{"formula": "Ti₂HfS₅Se", "sg": "P3m1, #156", "case": "constrained to the HfZr₂S₅Se lattice", "xc": "HSE06+D3(BJ)", "calculated bandgap [eV]": 0.9}
{"formula": "CuLa₂Ca", "sg": "P4mm, #99", "xc": "LDA", "calculated bandgap [eV]": 0.0}
{"formula": "cubic double perovskite strontium aluminum niobate", "xc": "DD-PBE0", "calculated bandgap [eV]": 5.0}
{"formula": "HgAg₂SbTe₄", "sg": "I4̄2m, #121", "xc": "mTASK", "calculated bandgap [eV]": 0.0}
{"formula": "Al₂GaAs₃", "sg": "C222, #21", "case": "constrained to the GaAl₂P₃ lattice", "xc": "HSE06", "calculated bandgap [eV]": 1.9}
{"formula": "WTaS₃Te", "sg": "P3m1, #156", "xc": "r²SCAN+rVV10", "calculated bandgap [eV]": 0.0}
{"formula": "Ru₅Ge", "sg": "P2/m, #10", "xc": "HSEsol", "calculated bandgap [eV]": 0.0}
{"formula": "Zr2VC3", "sg": "P-3m1", "case": "on the lattice of Ta2VC3", "xc": "revTPSS", "calculated bandgap [eV]": 0.0}
{"formula": "RhKTe₂", "sg": "R3̄m, #166", "xc": "HSE06", "calculated bandgap [eV]": 1.0}
{"formula": "alpha-copper(I) gallium oxide", "xc": "evGW0@PBEsol", "calculated bandgap [eV]": 2.4, "experimental value": "band gap 2.55 eV (powder, optical absorption)"}
{"formula": "MgTiCuZn", "sg": "F-43m", "case": "at 10 GPa", "xc": "HSE06", "calculated bandgap [eV]": 0.0}
{"formula": "IrNaRb₂Cl₆", "sg": "Fm3̄m, #225", "xc": "DD-r²SCANH", "calculated bandgap [eV]": 5.0}
{"formula": "Al₃InAs₂Sb₂", "sg": "R3m, #160", "xc": "HSE06", "calculated bandgap [eV]": 1.1}
{"formula": "In₃SbS₃", "sg": "Cm, #8", "xc": "optB86b-vdW", "calculated bandgap [eV]": 0.0}
{"formula": "Lu2BiAsO8", "sg": "C2", "xc": "HSE12", "calculated bandgap [eV]": 3.6}
{"formula": "RuSbTe", "sg": "P2₁/c, #14", "case": "constrained to the RuAsTe lattice", "xc": "HSE06", "calculated bandgap [eV]": 1.6, "experimental value": "unstrained RuSbTe (P21/c): band gap 0.5 eV (thermal gap, from data above 500 K, resistivity vs temperature)"}
{"formula": "TiSn3S5Se3", "sg": "P3m1", "xc": "PBEsol+DMFT", "calculated bandgap [eV]": 0.4}
{"formula": "Sc2SnP", "sg": "R-3m", "xc": "LDA", "calculated bandgap [eV]": 0.0}
{"formula": "VRe", "sg": "Pm-3m", "xc": "GW (G0W0 from PBE)", "calculated bandgap [eV]": 0.0}
{"formula": "CsGaPH", "sg": "P3m1", "xc": "DD-RSH-CAM", "calculated bandgap [eV]": 2.4}
{"formula": "Al₆NiCo₃Ti₂", "sg": "I4mm, #107", "case": "3 GPa", "xc": "OFR2", "calculated bandgap [eV]": 0.0}
{"formula": "AlB₃N₃P", "sg": "R3m, #160", "xc": "HSE06", "calculated bandgap [eV]": 0.0}
{"formula": "BaSrCdAs2", "sg": "Cmc21", "case": "-3% biaxial strain in the (001) plane", "xc": "r2SCAN", "calculated bandgap [eV]": 0.9}
{"formula": "Zn₃Cd₃SeTe₅", "sg": "P3m1, #156", "case": "1 GPa", "xc": "r²SCAN0", "calculated bandgap [eV]": 2.1}